DFT results

At the PBEsol level, TlCe<sub>3</sub> (Pm-3m, #221) (+3% biaxial strain in the (001) plane) shows a volume of 26.8 Å³/atom.
At the LDA level, ZrHf<sub>4</sub>CN<sub>4</sub> (R3m, #160) (-2% biaxial strain in the (0001) plane) shows a density of states within about 0.2 eV of the Fermi level of 0.290 states/eV per atom.
According to LDA, WTaC2 (P4/mmm) has a density of states within about 0.2 eV of the Fermi level of 0.389 states/eV per atom and a mean Fermi velocity of 8.405 10⁵ m/s.
According to PBE, TaInO<sub>3</sub> (R32, #155) (remark: without LO-TO splitting) has a highest zone-center phonon frequency of 781 cm-1.
According to revTPSS, Au<sub>10</sub>HfCa (P6/mmm, #191) has a density of states within about 0.4 eV of the Fermi level of 0.469 states/eV per atom.
At the PBEsol level, LaSb5O12 (R-3m) (+1.5% biaxial strain in the (0001) plane, other dimensions held) (remark: doubtful) shows a mean electron effective mass of 1.39 m_e.
At the PBEsol level, an isolated sheet of BiHgSe<sub>2</sub>S shows an electron affinity of 4.53 eV.
According to r²SCAN, a 2D form of GeBiSbTe4 has a lattice constant a of 4.308 Å, a mean distance to the nearest neighbour of 3.013 Å and a height between the outermost atoms of 10.93 Å.
At the SevenNet-l3i5+D3(BJ) (machine-learned potential) level, wurtzite CdS (P63mc) shows a volume of 25.3 Å³/atom. In experiments on CdS (P63mc), the volume is 25.12 Å³/atom (diffraction).
According to SevenNet-l3i5 (machine-learned potential), TaSbO5 (P1) (P1 order with 67% unlike pairs) has a formation energy of -2.03 eV/atom.
At the LDA level, As<sub>2</sub>S<sub>3</sub> (P-1, #2) (-0.75% uniaxial strain along [100]) shows a mean electron effective mass of 0.56 m_e.
According to vdW-DF-cx, ScGe<sub>2</sub>InTe<sub>5</sub> (P3m1, #156) (remark: doubtful) has a density of states within about 0.2 eV of the Fermi level of 0.142 states/eV per atom.
According to LDA, In7As2Sb5 (R3m) has a volume of 32.0 Å³/atom.
According to PET-OMAD-S+D3(BJ) (machine-learned potential), Hg6SeS2Te3 (P31m) (-2.25% biaxial strain in the (10-10) plane) has a volume of 28.9 Å³/atom.
According to PET-OMAD-S (machine-learned potential), ZrNbN2 (I41/amd) has a volume of 11.1 Å³/atom.
At the PBE+D3(BJ) level, AsPF10 (P-1) shows a density of 3.049 g/cm³, a mean distance to the nearest neighbour of 1.688 Å, a lattice constant a of 5.262 Å, a lattice constant b of 5.376 Å, a lattice constant c of 7.022 Å and a mean distance from the As site to its 6 nearest neighbours of 1.805 Å.
At the PBE level, Ag<sub>3</sub>Cr<sub>2</sub>Mg<sub>4</sub> (C2/m, #12) shows a volume of 19.2 Å³/atom.
According to MACE-MPA-0 (machine-learned potential), CdMnBa<sub>2</sub>O<sub>4</sub> (P4/mmm, #123) (+2.4% biaxial strain in the (001) plane, other dimensions held) has an energy relative to the unstrained cell of 8.492 meV/atom and a mean in-plane stress, positive in tension of 2.825 GPa.
At the PBE+D3 level, ZnMg<sub>3</sub>O<sub>4</sub> (Cmmm, #65) (remark: doubtful: it includes the strain energy of another functional's geometry) shows an energy relative to the P3m1 structure of -68.40 meV/atom.
According to PBE0@PBE, PbCa<sub>2</sub>O<sub>4</sub> (Pbam, #55) has a theoretical smallest direct gap of 3.727 eV.
At the PBEsol level, Ge<sub>2</sub>Bi<sub>2</sub>Te<sub>5</sub> (Cm, #8) (+2.25% uniaxial strain along [100]) shows an energy relative to the unstrained cell of 2.502 meV/atom and a uniaxial stress, positive in tension of 1.191 GPa.
At the r²SCAN level, Al<sub>2</sub>GaSb<sub>3</sub> (Imm2, #44) shows a formation energy of -0.24 eV/atom.
At the PBE level, AlGaInP<sub>3</sub> (P3m1, #156) (remark: doubtful: it includes the strain energy of another functional's geometry) shows a formation energy of -0.40 eV/atom.
According to PET-OMat-S (machine-learned potential), Ge<sub>3</sub>Si (P3m1, #156) (-2.25% biaxial strain in the (0001) plane, other dimensions held) has an energy relative to the unstrained cell of 12.83 meV/atom and a mean in-plane stress, positive in tension of -4.170 GPa.